CuPb₂As₃ (space group Cc, No. 9) was studied in GGA-PBEsol (remark: without LO-TO splitting), where its highest zone-center phonon frequency equals 246 cm⁻¹.

Within r²SCAN, Pb₄CdSTe₄ (space group R3m, No. 160) (remark: without LO-TO splitting) is found to have a highest zone-center phonon frequency of 189 cm⁻¹.

kesterite CZTSe was studied in r²SCAN (remark: without LO-TO splitting), where its highest zone-center phonon frequency equals 225 cm⁻¹. In the lab, Cu2ZnSnSe4 (I-4) shows a highest zone-centre phonon of 236 cm⁻¹ (powder, Raman).

Within r²SCAN, PbGe₈Si₃ (space group P3m1, No. 156) (1 GPa) (remark: without LO-TO splitting) is found to have a highest zone-center phonon frequency of 396 cm⁻¹.

Within SevenNet-0 (machine-learned potential), Nb3Ru4Al (space group I4/mmm) (remark: without LO-TO splitting) is found to have a highest zone-center phonon frequency of 267 cm⁻¹.

Sr₂Si₃Ge (space group Pmm2, No. 25) was studied in PET-OMat-S (machine-learned potential) (remark: without LO-TO splitting), where its highest zone-center phonon frequency equals 395 cm⁻¹.

HfNbN2 (space group Pmma) was studied in GGA-PBEsol (remark: without LO-TO splitting), where its highest zone-center phonon frequency equals 668 cm⁻¹.

Within PET-OMat-S (machine-learned potential), ErWO4 (space group Cmmm) (remark: without LO-TO splitting) is found to have a highest zone-center phonon frequency of 782 cm⁻¹.

In₂Al₂N₃Sb (space group Cm, No. 8) was studied in r²SCAN (remark: without LO-TO splitting), where its highest zone-center phonon frequency equals 812 cm⁻¹.

Within DFT-LDA, Ca₃GaO (space group Pm3̄m, No. 221) (remark: without LO-TO splitting) is found to have a highest zone-center phonon frequency of 334 cm⁻¹.

RbAu₂PSe₄ (space group I222, No. 23) was studied in HISS+SOC (remark: without LO-TO splitting), where its highest zone-center phonon frequency equals 459 cm⁻¹.

Within GGA-PBEsol, Ag5Sn (space group R32) (remark: without LO-TO splitting) is found to have a highest zone-center phonon frequency of 166 cm⁻¹.

Within r²SCAN, HP-Bi2O3 (space group P31c) (-0.8% biaxial strain in the (0001) plane) (remark: without LO-TO splitting) is found to have a highest zone-center phonon frequency of 568 cm⁻¹.

NiCuAl (space group Cmcm, No. 63) ((010) biaxial strain, ε_∥ = +2.4%, ε_⊥ = 0) was studied in r²SCAN (remark: without LO-TO splitting), where its highest zone-center phonon frequency equals 328 cm⁻¹.

Within GGA-PBEsol, Ga2Al3P4As (space group Imm2) (+1.2% biaxial strain in the (010) plane) (remark: without LO-TO splitting) is found to have a highest zone-center phonon frequency of 451 cm⁻¹.

Within PET-OMat-S (machine-learned potential), Nb₂Pt₃ (space group I4/mmm, No. 139) (remark: without LO-TO splitting) is found to have a highest zone-center phonon frequency of 212 cm⁻¹.

Mn2Pt3 (space group I4/mmm) was studied in PET-OMat-S (machine-learned potential) (remark: not the ground state; without LO-TO splitting), where its highest zone-center phonon frequency equals 245 cm⁻¹.

Within Stillinger-Weber (force field), HgZn3STe3 (space group R3m) (remark: without LO-TO splitting) is found to have a highest zone-center phonon frequency of 398 cm⁻¹.

Pt₈B₃C (space group P4/mmm, No. 123) was studied in HSE (remark: without LO-TO splitting), where its highest zone-center phonon frequency equals 477 cm⁻¹.

ScHgGaAl (space group Pmmm, No. 47) was studied in HISS (remark: without LO-TO splitting), where its highest zone-center phonon frequency equals 292 cm⁻¹.

Within GGA-PBEsol, Ni₅Al₃ (space group Cmmm, No. 65) (under biaxial strain of +2% in the (100) plane) (remark: without LO-TO splitting) is found to have a highest zone-center phonon frequency of 402 cm⁻¹.

Ni₆Cu₂C (space group Fm3̄m, No. 225) was studied in PET-OMat-S (machine-learned potential) (remark: without LO-TO splitting), where its highest zone-center phonon frequency equals 656 cm⁻¹.

Ca₆ZrSe₈ (space group Fm3̄m, No. 225) (under biaxial strain of +1.2% in the (111) plane) was studied in r²SCAN (remark: without LO-TO splitting), where its highest zone-center phonon frequency equals 259 cm⁻¹.

Na₂AsF₅ (space group I4mm, No. 107) was studied in GGA-PBEsol (remark: without LO-TO splitting), where its highest zone-center phonon frequency equals 641 cm⁻¹.

Within AM05, Rb₂LiAlF₆ (space group P3̄m1, No. 164) (remark: without LO-TO splitting) is found to have a highest zone-center phonon frequency of 686 cm⁻¹.

Sc₅Nb₂O₁₂ (space group C2/m, No. 12) (under biaxial strain of -1% in the (100) plane) was studied in r²SCAN (remark: without LO-TO splitting), where its highest zone-center phonon frequency equals 800 cm⁻¹.

InAl₄Sb₅ (space group I4̄, No. 82) was studied in GGA-PBEsol (remark: without LO-TO splitting), where its highest zone-center phonon frequency equals 308 cm⁻¹.

Within GGA-PBEsol, AuAg₂In (space group Pmmm, No. 47) (remark: without LO-TO splitting) is found to have a highest zone-center phonon frequency of 154 cm⁻¹.

Within GGA-PBEsol, RbKS₅ (space group Cm, No. 8) (remark: without LO-TO splitting) is found to have a highest zone-center phonon frequency of 489 cm⁻¹.

silver thiophosphate (space group Pmn2₁, No. 31) was studied in CHGNet 0.3.0 (machine-learned potential) (remark: without LO-TO splitting), where its highest zone-center phonon frequency equals 387 cm⁻¹.

Mg2CdO3 (space group P-3m1) (+0.8% biaxial strain in the (10-10) plane) was studied in r²SCAN (remark: without LO-TO splitting), where its highest zone-center phonon frequency equals 596 cm⁻¹.

Within AM05, InPbSb₂ (space group R3̄m, No. 166) (remark: without LO-TO splitting) is found to have a highest zone-center phonon frequency of 107 cm⁻¹.